At the DFT (r2SCAN) level, NdZr3Ta2 (P-3m1) shows a density of 9.48 g/cm³, an energy relative to the most stable decomposition products of 310 meV atom⁻¹ and an electronic DOS g(EF) of 1.37 per eV per atom.
According to HSEsol, PaCsTe3 (Pm-3m) has a volume per atom of 40.1 Å^3/atom.
At the r²SCANh level, LaCoO3 (P-1) shows a magnetic moment per atom of 0.40 μB/atom. Measurements on LaCoO3 (phase not stated) find a saturation moment per atom of 0.14 μB (epitaxial film under tensile strain).
At the r²SCAN+rVV10 level, Fe4S3 (P-1) shows a volume per atom of 17.3 Å^3/atom.
At the PBEsol+DMFT at 600 K with a fixed double counting, paramagnetic level, Hf2Zr2Mo3Mn5 (P-6m2) shows a PM-state E_gap (DMFT) of 0.0 eV, a mass enhancement m*/m from DFT+DMFT of 2.80, a DMFT electronic specific heat coefficient per formula unit of 152.7 mJ/(mol K²), an instantaneous on-site magnetic moment m_inst (DMFT) of 2.71 μ_B and a DMFT local moment m_loc on long timescales of 1.80 μ_B.
At the r²SCAN+rVV10 level, Ta2TiO7 (Cm) shows a magnetic moment per atom of 0.00 μB/atom.
According to r²SCAN+U, WFeMn2O6 (P1) has a density of 6.49 g/cm³ and an energy relative to the most stable decomposition products of 28 meV atom⁻¹.
According to DFT (r2SCAN), PbCo (P4/nmm) (remark: the magnetic order is undecided) has a maximum local magnetic moment of 1.97 μ_B, a μ_0M_s of 0.52 T, a magnitude of the spin polarisation of the Fermi-level density of states of 46 % and an energy change from FM to the most stable non-FM ordering of 2 meV per magnetic atom.
According to DFT (r2SCAN), the FeMn3(10-17) surface (R-3m) has a work function Φ of 4.26 eV.
According to r²SCAN+rVV10, HgAuSr2 (Fm-3m) has a volume per atom of 28.6 Å^3/atom.
According to DFT (r2SCAN), RhMn2Ti (Cmcm) has a density of 7.44 g/cm³, an energy relative to the most stable decomposition products of 77 meV atom⁻¹, a cohesive energy of 4.53 eV/atom and an electronic DOS g(EF) of 0.72 per eV per atom.
According to DFT (r2SCAN), copper disulfide (C2/m) has a density of 4.24 g/cm³, an energy relative to the most stable decomposition products of 28 meV atom⁻¹, a cohesive energy of 3.43 eV/atom and an electronic DOS g(EF) of 0.43 per eV per atom. Experiment gives CuS2 (pyrite type, Pa-3) a density of 4.24 g/cm³.
According to DFT (r2SCAN), GdNbSiN4 (Cc) has a formation energy of -1.30 eV/atom.
According to DFT (r2SCAN), Zn3Ge3N4 (Pc) has a density of 6.11 g/cm³, an energy relative to the most stable decomposition products of 72 meV atom⁻¹, a cohesive energy of 3.72 eV/atom and an electronic DOS g(EF) of 0.05 per eV per atom.
At the DFT (r2SCAN) level, Cu2Y (P6/mmm) shows a formation energy of -0.24 eV/atom.
At the DFT (r2SCAN) level, Cr3NaK2H12 (Pmna) shows a volume per atom of 11.3 Å^3/atom.
According to DFT (r2SCAN), IrFeV2 (Cmcm) has a formation energy of -0.27 eV/atom.
According to DFT (r2SCAN), AlSc2MnO6 (P-6m2) (remark: the magnetic order is undecided) has a maximum local magnetic moment of 3.05 μ_B and a μ_0M_s of 0.00 T.
According to DFT (r2SCAN), NiV7 (Pm-3) has a bulk modulus B0 of 203 GPa.
According to DFT (r2SCAN), Ti4In3B2 (Pm) has a formation energy of -0.54 eV/atom.
According to r²SCAN+rVV10, Sn4YCsS10 (P-1) has an IP of the freestanding monolayer of 7.31 eV and a calculated bulk-to-monolayer band-gap widening of 0.25 eV.
According to DFT (r2SCAN), Ru3Cr (P6_3/mmc) (NM calculation) has a shear modulus μ of 165 GPa and a Young's modulus of 423 GPa.
According to DFT (r2SCAN), NbTi2Zr (P2_1/m) has a density of 6.05 g/cm³, an energy relative to the most stable decomposition products of 30 meV atom⁻¹, a cohesive energy of 5.34 eV/atom and an electronic DOS g(EF) of 0.99 per eV per atom.
At the DFT (r2SCAN) level, thoreaulite (Ta2SnO6) shows a volume per atom of 13.0 Å^3/atom. Experiment gives Ta2SnO6 (Cc) a volume of 12.85 Å³/atom (diffraction).